Simulation summary

## ordered InP0.5As0.25Sb0.25 (space group P3m1, #156), (11-20) surface, 6.4 Å slab
HISS results
remark: doubtful: it includes the strain energy of another functional's geometry
E_surf: 0.56 J m-2

## MgAu7Al2 (space group I4/mmm), (110) surface, 4.3 Å film
hybrid DFT (HSE06) results
WF: 4.46 eV

## Sr3Ag2Zn2P4 (space group P-3m1, #164), Te at the P position (3-fold site), 1/12 substitution
DFT (r2SCAN) results
ΔE_sub: 0.58 eV

## ordered ScVGe0.5Si0.5 (space group P4mm, #99), Sb at the Ge position, 1/4 substitution
DFT (LDA) results
remark: doubtful: it includes the strain energy of another functional's geometry
ΔE_sub: 0.32 eV

## NiAl2O4 (space group I41/amd), Rh substituting for Al, 1 in 8
N12 results
ΔE_sub: 5.42 eV

## KIrS2 (space group P-3m1), (11-20) surface, 7.3 Å film
DFT (PBEsol) results
ionization energy: 3.55 eV

## 1T-NbTe2 (space group P-3m1), Bi substituting for Te, 25% Bi
WC results
mean density of states in a window of roughly ±0.4 eV centred on EF: 0.685 states/eV per atom

## Fe4Co5 (space group I4/mmm), (110) surface, 11.9 Å film
DFT (PBEsol) results
mean density of states in a window of roughly ±0.2 eV centred on EF: 0.866 states/eV per atom
degree of spin polarisation around EF: -63.39 %
largest single-site spin moment (m_max): 2.873 μ_B

## MgScIr4Ga2 (space group P4/mmm, #123)
HISS results
mean density of states in a window of roughly ±0.4 eV centred on EF: 0.149 states/eV per atom

## hexagonal LiO (space group P6_3/mmc, #194), Fe at the Li position (site 1 of 2), 1/36 substitution
hybrid DFT (HSE06) results
theoretical maximum gap around the Fermi energy: 1.589 eV
theoretical electronic gap between occupied and empty levels: 0.534 eV
total spin magnetic moment of the cell: 1 μ_B
largest single-site spin moment (m_max): 0.637 μ_B
experiment: undoped LiO (P63/mmc): optical gap 3.0 eV (powder, 295 K, UV/Vis diffuse reflectance)

## Ba3PbO4 (space group Amm2, #38)
vdW-DF-C09 results
hole conductivity effective mass (directional harmonic mean): 0.402 m₀

## Y2CS (space group P6_3/mmc, #194), (11-20) surface, 9.2 Å slab
DFT (PBEsol) results
E_surf: 1.64 J m-2

## Rh3PtAl4 (space group P4/mmm), (110) surface, 8.3 Å film
hybrid DFT (HSE06) results
theoretical band gap: 0.00 eV

## Ca4TiN4 (space group P-1, #2)
PBEsol+DMFT results
largest screened d-shell local moment in the paramagnetic phase: 0.000 μ_B
max. instantaneous d moment: 1.398 μ_B

## ordered Mg0.5Cd0.25Zn0.25Se (space group P3m1, #156)
DFT (r2SCAN) results
unit-cell parameter a: 4.188 Å
lattice constant c: 13.71 Å

## D03 Fe3Ga, Si at the Fe position (next to 8 Fe), 8.33% Si doping
DFT (r2SCAN) results
mean density of states in a window of roughly ±0.4 eV centred on EF: 0.701 states/eV per atom
degree of spin polarisation around EF: -49.76 %
total spin magnetic moment of the cell: 24.77 μ_B
largest single-site spin moment (m_max): 2.625 μ_B

## ScCoPtGa (space group F-43m, #216), (1 1 0) surface, 4.3 Å slab
PET-OMat-S (machine-learned potential) results
E_surf: 1.17 J m-2

## CaMo2O4 (space group Imma, #74), Cr at the Mo position, 1/8 substitution
DFT (r2SCAN) results
total spin magnetic moment of the cell: 0.000 μ_B
largest single-site spin moment (m_max): 2.530 μ_B

## ZrRu2Si2 (space group I4/mmm, #139), (1 0 0) surface, 8.1 Å slab
HISS results
WF: 4.96 eV

## GaAl5P5As (space group Pm, #6), Te at the P position (site 1 of 5), 1/10 substitution
r²SCAN+D4 results
remark: doubtful: it includes the strain energy of another functional's geometry
ΔE_sub: 1.71 eV

## Y2InSn2 (space group P4/mbm, #127), (1 0 0) surface, 15.4 Å slab
r²SCAN+D3(BJ)-ATM results
remark: doubtful
mean density of states in a window of roughly ±0.2 eV centred on EF: 0.407 states/eV per atom

## MgBrAt (space group C2/m, #12), two-dimensional (2D) nanosheet, 1L nanosheet
HSEsol results
CBM effective mass: 0.25 m₀

## TaCrAlC (space group P-6m2, #187), neutral Al vacancy (next to 6 Al and 6 Ta), 32-atom host supercell
DFT (r2SCAN) results
remark: doubtful
total spin magnetic moment of the cell: 12.54 μ_B

## Ti2SnN (space group P6_3/mmc, #194), (11-20) surface, 4.7 Å slab
DFT (LDA) results
mean density of states in a window of roughly ±0.2 eV centred on EF: 0.800 states/eV per atom